Simulation summary

crystal  space group  case  method  remark  result  measured
monoclinic CuSi2P3  #9  substitutional As on the P site (site 2 of 3), sublattice concentration 1/18  HSE06  doubtful: the cell isn't fully relaxed  computed widest DOS gap near the Fermi level EF 1.002 eV; computed E_LUMO − E_HOMO 1.002 eV  -
orthorhombic ordered ZnSn0.5Si0.5N2  #31  -  DSH  -  computed widest DOS gap near the Fermi level EF 2.991 eV; computed E_LUMO − E_HOMO 2.991 eV  -
rhombohedral Li5HF4  #166  -  r2SCAN+rVV10  -  computed widest DOS gap near the Fermi level EF 5.944 eV; computed E_LUMO − E_HOMO 5.944 eV  -
tetragonal Na2TlNbO4  #121  substitutional Ta on the Nb site, sublattice concentration 1/4  DD-r2SCANH  -  computed widest DOS gap near the Fermi level EF 5.564 eV; computed E_LUMO − E_HOMO 5.564 eV  -
orthorhombic tellurium(IV) oxide (TeO2)  #19  -  HSE06  -  computed widest DOS gap near the Fermi level EF 4.236 eV; computed E_LUMO − E_HOMO 4.236 eV  TeO2 (P43212): band gap 3.69 eV (powder, 295 K, diffuse reflectance)
triclinic ordered InP0.75Sb0.25  #1  -  GW (G0W0 from r2SCAN)  -  computed widest DOS gap near the Fermi level EF 0.331 eV; computed E_LUMO − E_HOMO 0.331 eV  -
Ca3SiO5  P63mc  Ge substituting for Si, 1 in 4  HLE17  -  computed widest DOS gap near the Fermi level EF 4.154 eV; computed E_LUMO − E_HOMO 4.154 eV  -
cubic FeSeS  #198  neutral Se on the S site, 24-atom supercell  HSE06  -  computed widest DOS gap near the Fermi level EF 1.780 eV; computed E_LUMO − E_HOMO 1.780 eV  -
triclinic Y3PO3  #2  neutral missing P atom, 28-atom supercell  HSE06  -  computed widest DOS gap near the Fermi level EF 0.494 eV; computed E_LUMO − E_HOMO 0.000 eV  -
monoclinic YScIn2N4  #12  substitutional Ge on the In site (site 2 of 2), 25% Ge doping  HSE06  -  computed widest DOS gap near the Fermi level EF 1.884 eV; computed E_LUMO − E_HOMO 0.000 eV  -
Ga8Te3SeS4  P1  neutral Te interstitial, 32-atom cell  HSE06+D3(BJ)  -  computed widest DOS gap near the Fermi level EF 1.060 eV; computed E_LUMO − E_HOMO 1.060 eV  -
Ti3Pt2NiSi3  Imm2  neutral Pt vacancy, 36-atom cell  HSE06  -  computed widest DOS gap near the Fermi level EF 0.758 eV; computed E_LUMO − E_HOMO 0.758 eV  -
Mg2Ga2S5  P-3m1  neutral S-on-Ga antisite, 36-atom cell  r2SCAN+D3(BJ)  -  computed widest DOS gap near the Fermi level EF 1.191 eV; computed E_LUMO − E_HOMO 0.000 eV  -
monoclinic KNaZn3O4  #8  neutral missing Zn atom (site 3 of 3), 27-atom supercell  PBEsol  -  computed widest DOS gap near the Fermi level EF 1.516 eV; computed E_LUMO − E_HOMO 0.000 eV  -
Ga3AlP2Sb2  Cmm2  B substituting for Ga (site 2 of 2), 1 in 12  r2SCANh+SOC  -  computed widest DOS gap near the Fermi level EF 0.890 eV; computed E_LUMO − E_HOMO 0.890 eV  -
trigonal ordered Cs0.5Rb0.5CdSb  #164  substitutional Bi on the Sb site, sublattice concentration 1/8  GW (G0W0 from r2SCAN)  -  computed widest DOS gap near the Fermi level EF 0.502 eV; computed E_LUMO − E_HOMO 0.502 eV  -
orthorhombic Gd3AlO6  #36  neutral missing O atom (site 4 of 4), 40-atom supercell  PBEsol  -  computed widest DOS gap near the Fermi level EF 2.495 eV; computed E_LUMO − E_HOMO 0.128 eV  -
tetragonal ordered KNaS0.5Se0.5  #99  neutral missing Se atom, 48-atom supercell  r2SCAN+SOC  -  computed widest DOS gap near the Fermi level EF 1.880 eV; computed E_LUMO − E_HOMO 1.174 eV  -
hawleyite (cadmium monosulfide)  -  substitutional Ca on the Cd site, sublattice concentration 1/16  B1WC  -  computed widest DOS gap near the Fermi level EF 2.132 eV; computed E_LUMO − E_HOMO 2.132 eV  undoped CdS (zincblende, F-43m): band gap 2.4 eV (300 K, direct)
triclinic CuN3C3H4Cl  #2  neutral Cu self-interstitial, 24-atom supercell  LDA  -  computed widest DOS gap near the Fermi level EF 1.285 eV; computed E_LUMO − E_HOMO 0.000 eV  -
triclinic disilver dichromate (Ag2Cr2O7)  #2  substitutional Pb on the Ag site (5-fold site), sublattice concentration 1/8  DD-r2SCANH  doubtful  computed widest DOS gap near the Fermi level EF 1.912 eV  -
tetragonal ZnHfN2  #122  substitutional C on the N site, sublattice concentration 1/16  DD-RSH-CAM  doubtful  computed widest DOS gap near the Fermi level EF 1.708 eV  -
trigonal Zn3Se2Te  #156  neutral Se on the Te site, 24-atom supercell  DD-r2SCANH  -  computed widest DOS gap near the Fermi level EF 1.810 eV; computed E_LUMO − E_HOMO 1.810 eV  -
orthorhombic ordered GaSe0.75S0.25  #26  neutral missing Ga atom (site 2 of 4), 32-atom supercell  HSE06+D3(BJ)  doubtful: the run may have ended in a false, metastable or unconverged electronic or spin state  computed widest DOS gap near the Fermi level EF 1.484 eV; computed E_LUMO − E_HOMO 0.000 eV; total magnetization of the cell 0.250 μB; highest spin moment of any atom 0.096 μB  -